{"compound": "strontium lead titanium oxide (SrPbTi2O6)", "space_group": "No. 123", "system": "(001) in-plane biaxial strain of -2.4%", "method": "r²SCAN", "calculated smallest direct gap [eV]": 2.288}
{"compound": "TaBiS2Se2", "system": "ultrathin sheet", "method": "LDA", "density of states within about 0.2 eV of the Fermi level [states/eV per atom]": 0.239}
{"compound": "BaCr2Nb2O9", "space_group": "Cmc21", "method": "PBE+U", "lattice constant a [Å]": 24.45, "lattice constant b [Å]": 5.664, "lattice constant c [Å]": 5.598}
{"compound": "Sc2SSeTe", "system": "ultrathin sheet", "method": "GGA-PBE", "calculated smallest direct gap [eV]": 1.342}
{"compound": "intermetallic CoAgCu2", "space_group": "No. 166", "method": "PET-OMat-S (machine-learned potential)", "bulk modulus [GPa]": 132}
{"compound": "Fe4Co5Ni", "space_group": "P4/mmm", "system": "+3% uniaxial strain along [100]", "method": "PET-OMat-S (machine-learned potential)", "energy relative to the unstrained cell [meV/atom]": 1.990, "uniaxial stress, positive in tension [GPa]": 1.901}
{"compound": "spinel In2CdO4", "space_group": "No. 227", "system": "(001) in-plane biaxial strain of +2.4%", "experimental value": "unstrained In2CdO4 (Fd-3m): volume = 13.75 Å³/atom (diffraction)", "method": "GGA-PBE", "volume [Å³ per atom]": 15}
{"compound": "Hg6SeTe5", "space_group": "No. 8", "method": "r²SCAN", "remark": "doubtful: it includes the strain energy of another functional's geometry", "formation energy [eV per atom]": -0.2}
{"compound": "SnGeSSe", "system": "ultrathin sheet, ε = +2% along the shortest lattice translation, zero transverse strain", "method": "HSE06@PBE", "calculated band gap [eV]": 1.6}
{"compound": "intermetallic AlRhCo2", "space_group": "No. 166", "method": "MACE-MPA-0 (machine-learned potential)", "elastic constant C44 [GPa]": 78.67, "Poisson's ratio (Hill average)": 0.292, "longitudinal speed of sound in a polycrystal [km/s]": 5.944, "transverse speed of sound in a polycrystal [km/s]": 3.221, "elastic Debye temperature [K]": 460.9}
{"compound": "tetragonal LaC2", "space_group": "No. 139", "system": "under 2 GPa", "experimental value": "LaC2 (I4/mmm) at ambient pressure: volume = 16.95 Å³/atom (diffraction)", "method": "SevenNet-0 (machine-learned potential)", "volume [Å³ per atom]": 17}
{"compound": "Ti2S3Se", "system": "sheet", "method": "r²SCAN", "electron affinity [eV]": 5.7}
{"compound": "ordered Ge0.625Si0.375", "space_group": "No. 25", "system": "-0.75% [100] uniaxial strain", "method": "GGA-PBEsol", "volume [Å³ per atom]": 22}
{"compound": "NiCo3Sb3As5", "space_group": "No. 6", "method": "PET-OMat-S (machine-learned potential)", "shear modulus (Hill average) [GPa]": 47.49, "Young's modulus (Hill average) [GPa]": 124.3}
{"compound": "wurtzite AlN", "space_group": "P63mc", "system": "+1.5% biaxial strain in the (0001) plane", "experimental value": "unstrained AlN (P63mc): volume = 10.43 Å³/atom (diffraction)", "method": "SevenNet-l3i5 (machine-learned potential)", "volume [Å³ per atom]": 11}
{"compound": "tin magnesium sulfide (SnMgS2)", "space_group": "No. 187", "method": "PET-OMat-S (machine-learned potential)", "remark": "doubtful: it includes the strain energy of another functional's geometry", "formation energy [eV per atom]": -0.7}
{"compound": "indium gallium aluminum nitride (InGa3Al2N6)", "space_group": "No. 6", "system": "+2% [010] uniaxial strain", "method": "GGA-PBEsol", "electron effective mass [electron masses]": 0.18}
{"compound": "Hg2Cd4SSe5", "space_group": "No. 156", "system": "+1% [0001] uniaxial strain", "method": "GGA-PBE", "energy relative to the unstrained cell [meV/atom]": 0.485, "uniaxial stress, positive in tension [GPa]": 0.586}
{"compound": "TiNbRu2", "space_group": "Fm-3m", "system": "at 15 GPa", "method": "GGA-PBEsol", "volume [Å³ per atom]": 14}
{"compound": "indium iodide (InI)", "system": "ultrathin sheet", "method": "SCAN", "ionization energy [eV]": 5.2}
{"compound": "ZrHfO3Se", "space_group": "No. 25", "method": "GGA-PBEsol", "electron effective mass [electron masses]": 0.46}
{"compound": "bismuth iron aluminum oxide (Bi2FeAlO6)", "space_group": "No. 148", "system": "(0001) in-plane biaxial strain of -2%", "method": "SevenNet-l3i5 (machine-learned potential)", "volume [Å³ per atom]": 11}
{"compound": "K4ZnP2", "space_group": "C2221", "system": "+4.5% biaxial strain in the (001) plane, other dimensions held", "method": "RPBE", "remark": "doubtful", "hole mass (harmonic mean over directions) [m_e]": 1.511}
{"compound": "HfTiSnSiO8", "space_group": "I-4m2", "system": "at 12 GPa", "method": "GGA-PBEsol", "electron effective mass [electron masses]": 1.97}
{"compound": "cubic VSrO3", "method": "PBE+U", "remark": "doubtful", "largest spin moment on one atom [μB]": 1.062}
{"compound": "rock-salt ScN", "space_group": "Fm-3m", "system": "at 20 GPa", "experimental value": "ScN (rock salt, Fm-3m) at ambient pressure: band gap = 1.2 eV (ARPES)", "method": "GGA-PBE", "calculated band gap [eV]": 0.0}
{"compound": "CuAu-ordered Al0.5Ga0.5As", "system": "(110) in-plane biaxial strain of -1.5%", "method": "r²SCAN", "volume [Å³ per atom]": 22}
{"compound": "GaInSeTe", "system": "ultrathin sheet, biaxially strained in plane by +2.4%", "method": "PBE0@PBE", "remark": "doubtful", "ionization energy [eV]": 5.9}
{"compound": "rock-salt TaC", "space_group": "No. 225", "method": "GGA-PBEsol", "density of states within about 0.2 eV of the Fermi level [states/eV per atom]": 0.311, "mean Fermi velocity [10⁵ m/s]": 9.649}
{"compound": "Ca2BaPAs", "space_group": "No. 99", "system": "(100) in-plane biaxial strain of -0.8%", "method": "GGA-PBE", "lattice constant c [Å]": 7.172, "density [g/cm³]": 2.957, "mean distance to the nearest neighbour [Å]": 2.866, "shortest distance from P to its first shell of neighbours [Å]": 2.741, "longest distance from P to its first shell of neighbours [Å]": 3.029, "strain normal to the (100) plane [%]": 0.468}
{"compound": "WCrN2", "space_group": "P3m1", "system": "on the lattice of WMoN2", "method": "WC", "remark": "doubtful", "mean Fermi velocity [10⁵ m/s]": 3.024}
{"compound": "ZrSeTe", "system": "sheet", "method": "GGA-PBE", "remark": "doubtful", "ionization energy [eV]": 5.5}